DFT results

Within ωB97M-V/SMD//B3LYP-D4, the second transition state in the aqueous oxidation of the Si-Ge bond of Si(OH)3-GeH3 (a cluster model of SiGe) by H2O2 (3 further explicit waters, etchant at 1 mol/L, multistep oxidation; at this point: Ge-O forms, Si-Ge breaks, O-O breaks and 2 H transfers) is found to have a Si-Ge Wiberg bond order (bond to the leaving group) of 0.61, an IAO-derived charge of the silicon center of 1.66 e and an IAO-derived partial atomic charge on the Ge being displaced of 0.05 e.
Within r2SCAN-D4//ωB97X-D3(BJ), the gas-phase dissociative electron attachment e⁻ + SnMe(OH)2 → Sn(OH)2⁻ + CH3 (remark: not checked against measurements) is found to have a thermochemical threshold at 0 K of 0.14 eV.
Within scalar-relativistic r2SCAN, a two-atom system of uncharged Cl and V in free space (lowest electronic state found, interaction energy divided by the bare nuclear Coulomb repulsion) (remark: not checked against measurements; r2SCAN's free V atom has a configuration that isn't the lowest in CCSD(T)) is found to have a screening function of the repulsive pair potential at 1.4 Å of 0.00261, a screening function of the repulsive pair potential at 1.5 Å of 0.00140, a screening function of the repulsive pair potential at 1.6 Å of 0.000440, a screening function of the repulsive pair potential at 1.8 Å of -0.000815 and a screening function of the repulsive pair potential at 2 Å of -0.00146.
Within one-shot HSE06 on r2SCAN+rVV10 orbitals and geometries, a free-standing (011) slab of polar orthorhombic (Pca21) Hf₀.₅Zr₀.₅O₂ with 12 cation layers (polarization axis c, Hf/Zr/Hf/Zr plane sequence, bare slab, positive and negative faces refer to the as-cut polarization) (remark: not checked against measurements; the film left that phase as it relaxed, and what it became depends on the search) is found to have a slab energy in excess of the bulk crystal divided by the total area of both surfaces of 1.335 J/m^2 and an energy with respect to the bulk monoclinic (P21/c) phase of 326.3 meV per cation.
Within ωB97X-D3(BJ), the reactant complex of the gas-phase ligand exchange MoCl4 + SiH(CH3)3 → MoHCl3 + SiCl(CH3)3 (triplet) is found to have an entropy with respect to the infinitely separated reactants (298 K, 1 bar) of -146.8 J/(mol K), a molybdenum–silicon interatomic distance for the additional bond joining the reactants of 3.29 angstrom, a MBO(Mo–Si) for the additional bond between reactants 1 and 2 of 0.16, a net charge of the first reactant fragment from Hirshfeld population analysis of -0.13 e and a fragment spin population of reactant 1 of 1.98.
Within ωB97M-V/SMD//B3LYP-D4, the third transition state in the aqueous cleavage of the Si-Si bond of SiH(OSiH3)2-SiH3 (a cluster model of silicon's native oxide) by HF2⁻ (3 further explicit waters, etchant at 1 mol/L, associative path; at this point: 2 H transfers) is found to have an IAO-derived charge of the silicon center of 1.74 e and an IAO-derived partial atomic charge on the Si being displaced of -0.17 e.
Within DFT-r2SCAN, an O atom (bonded to 3 Ga; 2.64 Å from the defect) at interstitial H (charge +1; as a hydroxyl; nearest metals Ga at 2.4 Å, In at 2.7 Å, Ga at 2.8 Å, Zn at 2.9 Å and Ga at 2.9 Å) in reduced-density amorphous InGaZnO₄ (ρ = 5.53 g cm⁻³) (remark: such values missed their lab check; a learned potential made the glass) is found to have an oxygen-17 quadrupolar coupling C_Q of 4.72 MHz and an EFG asymmetry parameter η of 0.19.
Within ωB97X-D3(BJ), the post-reactive complex for TaF₅ + Si₂H₆ → TaHF₄ + SiH₃SiH₂F (ligand exchange, gas phase) (in the singlet electronic state) is found to have a distance between the Si and F atoms that become bonded in the reaction of 1.67 angstrom and a Mayer bond order of the Si–F bond formed in the reaction of 0.82.
As measured, ScOs2 (P63/mmc) has a = 5.179, c = 8.484 Å (hexagonal Laves C14, MgZn2-type, 300 K, powder XRD). Within DFT-r2SCAN, hexagonal Laves phase ScOs₂ is found to have an a-axis length of 5.1806 angstrom and a c lattice constant of 8.5263 angstrom.
the elementary step Mo(C₂H₅)F₂* + * → Mo(C₂H₅)F* + F* on Mo(110) was studied in harmonic transition-state theory on optB88-vdW//rev-vdW-DF2 (remark: the same calculation in rev-vdW-DF2 missed its lab check on barriers; the saddle has no imaginary mode on a rigid slab), where its log10 of the forward rate constant in s⁻¹ at 200 °C equals 8.5, its log10 of the forward rate constant in s⁻¹ at 300 °C equals 9.3, its log10 of the forward rate constant in s⁻¹ at 400 °C equals 9.9 and its log10 of the site-normalized backward rate constant in s⁻¹ at unit coverages, 300 °C equals 5.4.
Within DFT-r2SCAN, a tantalum interstitial in wurtzite gallium nitride (remark: the guest may have taken a host atom's site) is found to have a Bader charge of the Ta atom in charge state +4 of 2.45 e, a Bader charge of the Ta atom in charge state +3 of 2.32 e and a Bader charge of the Ta atom in charge state +2 of 1.99 e.
the asymmetric Σ9[1-10](5 5 11)/(1 1 13) tilt GB of an fcc Ir bicrystal was studied in DFT-PBEsol (remark: the same calculation in r2SCAN missed its lab check), where its grain boundary energy equals 1.536 J/m^2.